Zn3BN3 (space group #123) by PBEsol -> a-axis lattice constant 3.022 angstrom, lattice constant c 7.884 angstrom, mass density 5.742 g/cm³, average nearest-neighbor distance 1.744 angstrom
Hf2N2S (space group #194) by PBEsol -> elastic stiffness c13 107.9 GPa, elastic stiffness c33 284.8 GPa, elastic stiffness c44 87.30 GPa, Poisson's ratio from the Hill-averaged bulk and shear moduli 0.309, v_L (polycrystal) 5.397 km s⁻¹, transverse acoustic velocity v_T in polycrystalline form 2.835 km s⁻¹
ordered Ge0.25Si0.75 (space group #160) by PBE (remark: without LO-TO splitting) -> highest phonon wavenumber at q = 0 (without LO–TO splitting) 482 cm-1 [experimental value: Ge0.25Si0.75 (diamond-type random alloy, Fd-3m): highest zone-centre phonon 502 cm⁻¹ (film, 300 K, Raman scattering)]
CoAgCu4 (space group #166) by MACE-MPA-0 (machine-learned potential) (remark: doubtful: it relaxed to a cell whose proportions differ from the given one's by over 8%) -> lowest q = 0 optical phonon frequency ν_opt (minus sign if imaginary) 94.19 cm-1
Tl2CO3 (space group C2/m) by PBEsol -> cell volume per atom 17 Å3/atom
CdMg2ZnS3Se (space group #8), -2.4% biaxial strain in the (001) plane by PBEsol+D3(BJ) -> cell volume per atom 22 Å3/atom
BaO (space group #129) by r²SCAN+D3(BJ) -> calculated lowest direct band-gap energy E_dir 4.048 eV [experimental value: BaO (NaCl type, Fm-3m): smallest direct gap 3.98 eV (single crystal, 2 K, direct gap at X point)]
HfWTi2O8 (space group #6), -4.5% uniaxial strain along [100] by SevenNet-0 (machine-learned potential) -> cell volume per atom 11 Å3/atom
TiTaO4 (space group P-4m2) by PBEsol -> formation energy per atom -2.8 eV/atom
Ti2NbVSi8 (space group C222) by rev-vdW-DF2 -> mean density of states in a window of roughly ±0.4 eV centred on E_F 0.327 states/eV per atom
LaHg2 (space group #191), -3% biaxial strain in the (0001) plane, other dimensions held by PBE (remark: doubtful: differences from other cells or methods may come from unequal k-meshes, smearings or other settings; without LO-TO splitting) -> highest phonon wavenumber at q = 0 (without LO–TO splitting) 130 cm-1
CaPbZr2O6 (space group #121) by revTPSS (remark: doubtful: it includes the strain energy of another functional's geometry) -> formation energy per atom -2.9 eV/atom
TaZr5C4Si2 (space group #164), on the lattice of TaTi5C4Si2 by LDA -> mean density of states in a window of roughly ±0.4 eV centred on E_F 0.258 states/eV per atom
K2AgFeF6 (space group #225) by LDA+U (remark: not the ground state) -> magnetic moment 0.5 μB per atom
SrCdSnH2 (space group #156) by vdW-DF-cx -> cell volume per atom 19 Å3/atom
Fe3Pt2Ni5 (space group C2/m), +1.5% biaxial strain in the (001) plane by PBE -> mean density of states in a window of roughly ±0.2 eV centred on E_F 1.164 states/eV per atom, DOS spin polarization near E_F -68.58 %, largest on-site spin moment 2.846 Bohr magnetons, energy difference ΔE with respect to the unstrained lattice 3.921 meV/atom, mean in-plane stress (negative in compression) 3.221 GPa
InAl2As2Sb (space group Imm2), +1.6% uniaxial strain along [010], other dimensions held by PET-OMAD-S (machine-learned potential) -> energy difference ΔE with respect to the unstrained lattice 2.062 meV/atom, uniaxial normal stress (compression negative) 1.569 GPa
CoCuSb6 (space group #31), +3% uniaxial strain along [010] by PBE+D3(BJ) -> a-axis lattice constant 4.012 angstrom, lattice parameter b 8.482 angstrom, lattice constant c 10.61 angstrom, mass density 7.851 g/cm³, average nearest-neighbor distance 2.642 angstrom, shortest Co–neighbor distance in the first coordination shell 2.591 angstrom
Zn3S2Te (space group #156) by HSE06 -> calculated E_g 1.2 eV
tetradymite-type Sb2SeTe2 (space group R-3m) by PBE+D3(BJ) (remark: without LO-TO splitting) -> highest phonon wavenumber at q = 0 (without LO–TO splitting) 180 cm-1 [experimental value: highest zone-centre phonon 168 cm⁻¹ (rhombohedral tetradymite-type, 300 K, polarised micro-Raman)]
ordered Hf0.25Zr0.75O2 (space group #121), at 12 GPa by r2SCAN -> electron effective mass m* 0.82 m_0
CaFeSi2O6 hedenbergite, -2.25% uniaxial strain along [001] by PBEsol -> magnetic moment 0.4 μB per atom
ScAlSi (space group #187) by r2SCAN -> mean density of states in a window of roughly ±0.4 eV centred on E_F 0.229 states/eV per atom
Li6TeO6 (space group R-3), +3.6% biaxial strain in the (0001) plane by LDA -> calculated E_g 2.9 eV